{"compound": "scheelite-type HfSiO4", "space_group": "I41/a", "method": "r²SCAN", "G [GPa]": 123, "E [GPa]": 318, "Poisson ratio (ν)": 0.29, "density ρ [g cm⁻³]": 7.71, "bulk modulus −V(∂P/∂V) [GPa]": 253, "universal elastic anisotropy index": 0.27, "lab value": "density = 7.76 g/cm³ (scheelite type); HfSiO4 (I41/amd): Young's modulus = 297 GPa (powder, nanoindentation)"}
{"compound": "ScZn3P3", "space_group": "P63/mmc, No. 194", "method": "r²SCAN", "G [GPa]": 50.0, "E [GPa]": 126, "Poisson ratio (ν)": 0.26, "density ρ [g cm⁻³]": 4.33, "bulk modulus −V(∂P/∂V) [GPa]": 85.7, "universal elastic anisotropy index": 0.35}
{"compound": "Hf2IrGe2", "space_group": "P4/mbm, No. 127", "method": "r²SCAN", "G [GPa]": 92.1, "E [GPa]": 236, "Poisson ratio (ν)": 0.28, "density ρ [g cm⁻³]": 13.5, "bulk modulus −V(∂P/∂V) [GPa]": 179, "universal elastic anisotropy index": 0.27}
{"compound": "PdAlO2", "space_group": "R-3m, No. 166", "method": "r²SCAN", "G [GPa]": 103, "E [GPa]": 265, "Poisson ratio (ν)": 0.29, "density ρ [g cm⁻³]": 6.63, "bulk modulus −V(∂P/∂V) [GPa]": 202, "universal elastic anisotropy index": 2.0}
{"compound": "half-Heusler ZrCoBi", "method": "r²SCAN", "G [GPa]": 70.0, "E [GPa]": 178, "Poisson ratio (ν)": 0.27, "density ρ [g cm⁻³]": 10.1, "bulk modulus −V(∂P/∂V) [GPa]": 131, "universal elastic anisotropy index": 0.36, "lab value": "Poisson's ratio = 0.278 (polycrystal, 295 K, ultrasonic speeds of sound)"}
{"compound": "HfV2", "space_group": "I4122", "method": "r²SCAN", "G [GPa]": 34.9, "E [GPa]": 95.3, "Poisson ratio (ν)": 0.36, "density ρ [g cm⁻³]": 9.26, "bulk modulus −V(∂P/∂V) [GPa]": 115, "universal elastic anisotropy index": 0.38, "lab value": "HfV2 (Fd-3m): Poisson's ratio = 0.37 (300 K, ultrasonic), bulk modulus = 117 GPa (sound velocity); HfV2 (Laves C15, Fd-3m): density = 9.3 g/cm³"}
{"compound": "Tm2CuB4O10", "space_group": "P21/c, No. 14", "method": "r²SCAN", "G [GPa]": 123, "E [GPa]": 308, "Poisson ratio (ν)": 0.26, "density ρ [g cm⁻³]": 6.69, "bulk modulus −V(∂P/∂V) [GPa]": 208, "universal elastic anisotropy index": 0.09}
{"compound": "Bi2MgZrO6", "space_group": "R3", "method": "r²SCAN", "G [GPa]": 33.7, "E [GPa]": 89.2, "Poisson ratio (ν)": 0.32, "density ρ [g cm⁻³]": 7.63, "bulk modulus −V(∂P/∂V) [GPa]": 81.5, "universal elastic anisotropy index": 3.9}